A sheet of SnTeSe was studied in r²SCAN (remark: doubtful), where its work function equals 5.47 eV.
Within PBE, trigonal SnVSrBaO6 (space group P3m1) (remark: doubtful: the gap is so narrow that the bands may be crossed or inverted) is found to have a theoretical energy band gap of 0.06 eV.
A two-dimensional crystal of ReMoTe4 was studied in PBEsol, where its a equals 3.348 Å, its unit-cell edge length b equals 6.167 Å, its average distance from each atom to its closest neighbor equals 2.677 Å, its distance between the outermost atomic planes equals 4.023 Å, its shortest Mo nearest-neighbour distance equals 2.713 Å and its longest center-to-vertex distance in the Mo coordination polyhedron equals 2.942 Å.
rhombohedral Al2PAs (space group R3m) (under biaxial strain of -2.4% in the (11-20) plane) was studied in GFN1-xTB (tight binding), where its average volume per atom equals 20.8 Å3/atom.
A two-dimensional crystal of Bi2As2SeTe5 (lattice parameters set to Bi2Sb2SeTe5 values) was studied in PBEsol (remark: doubtful), where its conduction band minimum below the vacuum level equals 4.68 eV.
orthorhombic V3NiO6F2 (space group Amm2) was studied in r²SCAN, where its maximum local spin moment equals 1.640 μB.
Experimentally, MnCrO4 (Cmcm) has a volume of 12.84 Å³/atom (298 K, diffraction). Within PBEsol, orthorhombic MnCrO4 (space group Cmmm) is found to have an average volume per atom of 9.2 Å3/atom.
Experiment gives CdTe (F-43m) a volume of 34.01 Å³/atom (diffraction). rock-salt CdTe (space group Fm-3m) was studied in LDA, where its average volume per atom equals 26.6 Å3/atom.
Within Stillinger-Weber (force field), tetragonal ZnCdTe2 (space group P-4m2) (-0.8% [001] uniaxial strain) is found to have an average volume per atom of 31.0 Å3/atom.
When InLiSe2 (Pna21) is measured, the Debye temperature is 265 K (calorimetric, adiabatic microcalorimetry from 2 K). Within PET-OMat-S (machine-learned potential), chalcopyrite InLiSe2 is found to have a single-crystal elastic constant C44 of 19.70 GPa, a Poisson's ratio from the Hill-averaged bulk and shear moduli of 0.310, a longitudinal wave velocity of the polycrystalline aggregate of 3.371 km s⁻¹, an isotropic aggregate V_S of 1.768 km s⁻¹ and a Debye temperature from elastic wave velocities of 196.1 K.
Within revTPSS, tetragonal Pb2SnBaO6 (space group P4/mmm) (remark: doubtful) is found to have a mean density of states in a window of roughly ±0.2 eV centred on E_F of 0.094 states/eV per atom.
Within PBEsol, rhombohedral Sb (space group R-3m) (-0.5% [11-20] uniaxial strain) is found to have an energy difference ΔE with respect to the unstrained lattice of 0.183 meV/atom and a tension-positive uniaxial stress of -0.294 GPa.
monoclinic Al2Ga2InSb5 (space group Cm) was studied in revTPSS, where its CBM effective mass equals 0.04 mₑ.
orthorhombic TiZrPb2O6 (space group Pmm2) (under biaxial strain of +1.2% in the (001) plane) was studied in PBE, where its a equals 4.073 Å, its unit-cell edge length b equals 8.066 Å, its c lattice constant equals 4.362 Å, its crystallographic density D_x equals 7.526 g/cm^3, its average distance from each atom to its closest neighbor equals 2.047 Å and its shortest Pb nearest-neighbour distance equals 2.484 Å.
Within GW (G0W0 from PBE), trigonal Ga2InScO6 (space group P-3m1) is found to have a theoretical lowest direct bandgap of 3.812 eV.
Li7Pb2 (space group Cmmm) was studied in r²SCAN, where its longest center-to-vertex distance in the Li coordination polyhedron equals 3.481 Å.